Measurements on Se (P3221) find a bulk modulus of 9.1 GPa (hexagonal, 298 K). Calculations on t-selenium with PBEsol yield a B_0 of 30 GPa. With EAM (force field), we obtain for PdPt3Fe12 (I4/mmm) a B_0 of 152 GPa. With PBEsol, we obtain for NaAgCl2 (P4/mmm) a B_0 of 42 GPa. Measurements on unstrained KBr (Fm-3m) find a bulk modulus of 14.8 GPa. With PBE, we obtain for potassium bromide (Fm-3m) (at the lattice parameters of KI) a B_0 of 4 GPa. With PET-OMat-S (machine-learned potential), we obtain for HfNiF6 (Fm-3m) a B_0 of 87 GPa. Calculations on ordered Cd0.6Zn0.4S0.6Se0.4 (Cm) with PET-OMAD-S (machine-learned potential) yield a B_0 of 61 GPa. Calculations on AuCuSn2 (P-6m2) with PET-OMat-S (machine-learned potential) yield a B_0 of 71 GPa. Calculations on Hf2TiC2N (I4mm) with MACE-MPA-0 (machine-learned potential) yield a B_0 of 275 GPa. With SevenNet-0 (machine-learned potential), we obtain for ordered Ba0.5Sr0.5RuO3 (Amm2) a B_0 of 136 GPa. With PET-OMat-S (machine-learned potential), we obtain for ordered In0.8Ga0.2Sb (R3m) a B_0 of 39 GPa. With PBEsol, we obtain for Al2RuCo (P4/mmm) a B_0 of 203 GPa. With rigid-ion Morse (force field), we obtain for ordered Ge0.25Sn0.75O2 (P-4m2) a B_0 of 182 GPa. With PBEsol, we obtain for hydrophilite (calcium chloride) (remark: doubtful: the cell is unstable against strain in DFT) a B_0 of 22 GPa. With SevenNet-0 (machine-learned potential), we obtain for CoGe (F-43m) a B_0 of 110 GPa. Calculations on ordered Cd0.8Zn0.2Te (R3m) with PBEsol yield a B_0 of 44 GPa. Measurements on CdTe (Fm-3m) find a bulk modulus of 68.7 GPa (6-coordinate, high-pressure phase). Calculations on rocksalt cadmium telluride (Fm-3m) with WC yield a B_0 of 67 GPa. With PET-OMat-S (machine-learned potential), we obtain for InBSb2 (P3m1) a B_0 of 48 GPa. Experimentally, Nb (Im-3m) has a bulk modulus of 170.2 GPa (bcc). Calculations on bcc niobium with GFN1-xTB (tight binding) yield a B_0 of 100 GPa. With PET-OMAD-S (machine-learned potential), we obtain for GaSc2Y3N6 (P3m1) a B_0 of 180 GPa. With PET-OMat-S (machine-learned potential), we obtain for Cu3Ru (Cmmm) a B_0 of 175 GPa. Measurements on unstrained CdI2 (CdI2 type, P-3m1) find a bulk modulus of 18.04 GPa (298 K, isothermal, Hill average of single-crystal elastic constants, Brillouin scattering). With LDA, we obtain for cadmium iodide (P4_2/nmc) (at the lattice parameters of HgI2) a B_0 of 18 GPa. With SevenNet-l3i5 (machine-learned potential), we obtain for ordered Cd0.75Zn0.25F2 (Cmmm) a B_0 of 82 GPa. With MACE-MPA-0+D3(BJ) (machine-learned potential), we obtain for Zn5MgO6 (Cm) a B_0 of 139 GPa. When PbTe (Fm-3m) is measured, the bulk modulus is 45.6 GPa (rock salt, 0 K, ultrasonic wave velocity in single crystal). Calculations on altaite (lead telluride) with vdW-DF-cx yield a B_0 of 44 GPa. Calculations on In3P2As (P3m1) with LDA yield a B_0 of 66 GPa. Measurements on Au (Fm-3m) find a bulk modulus of 165 GPa. With revTPSS, we obtain for face-centered cubic gold a B_0 of 178 GPa. Measurements on unstrained ZnS (zincblende, F-43m) find a bulk modulus of 76.37 GPa. Calculations on zinc sulfide (F-43m) (at the lattice parameters of ZnSe) with PET-MAD-S 1.6 (machine-learned potential) yield a B_0 of 39 GPa. Calculations on TaSbO5 (Pmc21) with PET-MAD-S 1.6 (machine-learned potential) yield a B_0 of 37 GPa. Calculations on TiMoN2 (Pmm2) with MACE-MPA-0 (machine-learned potential) yield a B_0 of 377 GPa. With PBE, we obtain for FeCu2H6 (Fm-3m) a B_0 of 112 GPa. Calculations on Sr2GeTe3 (P-3m1) with SevenNet-0 (machine-learned potential) yield a B_0 of 32 GPa. Calculations on WTa2C3 (P-3m1) with PET-OMat-S (machine-learned potential) yield a B_0 of 340 GPa.